Computed values

| compound | symmetry | method | volume per atom [Å3/atom] | measured |
|---|---|---|---|---|
| C14 Laves phase NbFe2 | P6_3/mmc | r2SCAN0 | 15 | - |
| PtAs2 | Pa-3 | optB88-vdW | 19 | volume = 17.71 Å³/atom (diffraction) |
| ferruccite (NaBF4) | Cmcm | revPBE+D3 | 13 | volume = 12.11 Å³/atom (diffraction) |
| Ho1 Pt3 | Pm-3m | optB86b-vdW | 17 | volume = 16.71 Å³/atom (diffraction) |